- MgLaMn2Al [I-4m2]: PET-OMat-S (machine-learned potential) (remark: doubtful: it relaxed to a cell whose proportions differ from the given one's by over 8%) bulk elastic modulus 54 GPa
- Rb2PdCd2Cl8 [C2/m]: optB86b-vdW (remark: doubtful: it includes the strain energy of another functional's geometry) formation enthalpy -1.4 eV per atom
- TiCu [P21/m], on the lattice of TiPt: GGA-PBEsol average nearest-neighbor distance 2.662 Å, ⟨d⟩ from the Cu site to its 12 NNs 2.769 Å
- IrAg2CuAl4 [P3m1], +1.6% strain along [11-20], no Poisson relaxation: HSE average DOS within approximately ±0.2 eV of the Fermi level 0.198 states/eV per atom, strain-induced change in total energy 2.603 meV/atom, uniaxial tensile stress (negative in compression) 3.117 GPa
- rhombohedral LaAlO3 [R-3c], +1.6% strain along [0001], no Poisson relaxation: PET-OMAD-S (machine-learned potential) strain-induced change in total energy 3.525 meV/atom, uniaxial tensile stress (negative in compression) 5.964 GPa
- V2SSe2Te [P3m1]: r2SCAN+rVV10 average DOS within approximately ±0.2 eV of the Fermi level 0.545 states/eV per atom, spin polarization near the Fermi level 80.37 %, maximum atom-resolved spin moment 1.414 μ_B
- Co2MoSi3 [P-4m2]: PET-OMat-S (machine-learned potential) bulk elastic modulus 184 GPa
- WTi5C6 [P-6m2]: GGA-PBEsol average DOS within approximately ±0.4 eV of the Fermi level 0.433 states/eV per atom
- Mg2HfZn3 [P4/mmm]: PET-MAD-S 1.6 (machine-learned potential) C44 65.02 GPa, polycrystalline Poisson's ratio ν (Hill average) 0.271, longitudinal sound speed in the polycrystalline material 4.203 km/s, transverse wave speed c_T in a polycrystalline solid 2.356 km/s, θ_D from elastic constants 301.5 K
- Ba3In2As3P [C2], at p = 3 GPa: HSE lowest zone-center optical phonon frequency (negative if imaginary) 45.22 cm⁻¹
- SrCaBi4O8 [Cm], +2.4% biaxial strain parallel to (100), zero out-of-plane strain: HSE06+D3(BJ) theoretical VBM–CBM gap 3.8 eV
- ZrPt2Ge3 [Pm]: HSE theoretical VBM–CBM gap 0.0 eV
- wurtzite InN [P63mc], -2.4% strain along [11-20], no Poisson relaxation: GFN1-xTB (tight binding) (remark: without LO-TO splitting) maximum zone-center phonon frequency (no LO-TO splitting) 443 cm⁻¹ [experiment: InN (F-43m): highest zone-centre phonon 457 cm⁻¹ (film, Raman scattering)]
- Pt3Ag2Cu [P-3m1]: EAM (force field) lowest zone-center optical phonon frequency (negative if imaginary) 34.27 cm⁻¹
- Mg2AuRh [Fm-3m]: HSEsol+SOC theoretical VBM–CBM gap 0.0 eV
- SnGe [P3m1], -0.75% biaxial strain in the (11-20) plane: MACE-MPA-0+D3(BJ) (machine-learned potential) mean atomic volume 28 Å3/atom
- Fr2MnI2Cl4 [I4/mmm]: PBEsol+SOC net magnetic moment μ 0.3 μB per atom
- Mg2NiN2 [C2/m]: r²SCAN mean atomic volume 12 Å3/atom
- Hf2InN [R-3m]: GGA-PBEsol θ_D from elastic constants 342.0 K
- AlS [P63/mmc]: sX-LDA lowest zone-center optical phonon frequency (negative if imaginary) 23.50 cm⁻¹
- Pt7Al [Fm-3m], constrained to the Ir7Al lattice: OFR2 theoretical VBM–CBM gap 0.0 eV
- CaTe [P63/mmc]: GGA-PBEsol mean atomic volume 32 Å3/atom [experiment: CaTe (Fm-3m): volume 31.93 Å³/atom (diffraction)]
- Cd2GeTe4 [I-4], on the lattice of Hg2GeTe4: HSE theoretical minimum direct band gap 1.325 eV
- BBr3 [P63/m], at p = 1 GPa: DD-PBE0 theoretical minimum direct band gap 6.703 eV